Mg3STe2 (P-3m1, No. 164), -1% biaxial strain in the (10-10) plane; GGA-PBEsol; volume 22.5 Å³/atom
MnCo2Zn4 (R-3m, No. 166); GGA-PBEsol; density of states within about 0.2 eV of the Fermi level 0.475 states/eV per atom; spin polarisation near the Fermi level 15.30 %; largest spin moment on one atom 2.900 μB
Cd2InPN4 (Pmn21); r²SCAN (remark: doubtful); mean electronic relative permittivity 6.031; long-wavelength refractive index (mean over directions) 2.456
Ta5NbCd3Ag (Amm2, No. 38); GGA-PBEsol; longitudinal speed of sound in a polycrystal 4.142 km/s; transverse speed of sound in a polycrystal 2.225 km/s; elastic Debye temperature 280.9 K
V5NbC2N4 (Amm2, No. 38); r²SCAN; resistivity at 300 K 37.8 μΩ cm
MnCo2Sn3 (Cmmm), +2% biaxial strain in the (100) plane, other dimensions held; HSE (remark: doubtful: it relaxed to a cell whose proportions differ from the given one's by over 8%); calculated band gap 0.00 eV
NiCu3In2 (P-3m1, No. 164); MACE-MPA-0 (machine-learned potential); volume 14.8 Å³/atom
SO3 (P21/c), +2.25% biaxial strain in the (001) plane; HSE06+D3(BJ); lowest optical phonon at the zone centre (negative if imaginary) 39.72 cm⁻¹
TiNiC (P-62m, No. 189); r²SCAN+rVV10; volume 9.6 Å³/atom
InGa4As2Sb3 (Imm2, No. 44), +2% biaxial strain in the (001) plane; r²SCAN; lattice constant a 4.346 Å; lattice constant b 21.78 Å; lattice constant c 5.926 Å; density 5.379 g/cm³; mean distance to the nearest neighbour 2.564 Å; shortest distance from As to its first shell of neighbours 2.474 Å
Sc3N (P6_3/mcm, No. 193); HSE; calculated band gap 0.00 eV
Li3AgBr4 (I-42m, No. 121); GGA-PBEsol (remark: without LO-TO splitting); highest zone-center phonon 344 cm-1
hcp In (P63/mmc); HSE; density of states within about 0.2 eV of the Fermi level 0.422 states/eV per atom; mean Fermi velocity 15.25 10⁵ m/s
Mg2HfTiO6 (R3, No. 146), -1.5% uniaxial strain along [0001]; r²SCAN-L; energy relative to the unstrained cell 2.012 meV/atom; uniaxial stress, positive in tension -3.619 GPa
Cd6SeS5 (P-62m); r²SCAN; formation energy -0.68 eV/atom
La2O3 (P4_2/mcm, No. 132); GGA-PBEsol; highest zone-centre vibration of the computed cell 542.0 cm⁻¹
LiCu3TiTe4 (P-43m, No. 215), +1.5% biaxial strain in the (111) plane; HSEsol+SOC; volume 24.8 Å³/atom
Sc3IrRh2Ga3 (P-62m, No. 189); GGA-PBEsol (remark: without LO-TO splitting); highest zone-center phonon 267 cm-1
Zn5Se4Te (R3m, No. 160); DFT-LDA; volume 22.7 Å³/atom
Ca2Au (I4/mmm, No. 139); r²SCAN; density 5.207 g/cm³; mean distance to the nearest neighbour 3.109 Å; lattice constant a 3.665 Å; lattice constant c 13.16 Å; mean distance from the Au site to its 8 nearest neighbours 3.109 Å
Ga5AlN2As4 (P3m1, No. 156); GGA-PBEsol (remark: without LO-TO splitting); highest zone-center phonon 609 cm-1
Sn5S2Se3 (I4/mmm, No. 139); vdW-DF2; volume 29.8 Å³/atom
SrAu2GeS2Se2 (C2, No. 5); r²SCAN (remark: doubtful: it relaxed to a cell whose proportions differ from the given one's by over 8%); calculated band gap 1.54 eV
Li2O (Fm-3m, No. 225), +4.5% shear strain between [001] and [110]; HSE06+BSE; binding energy of the lowest direct exciton 0.953 eV; energy of the lowest bright exciton 6.146 eV; refractive index at 589 nm with excitons 1.824 [observed: unstrained Li2O (Fm-3m): refractive index = 1.644 (at 589 nm, handbook value)]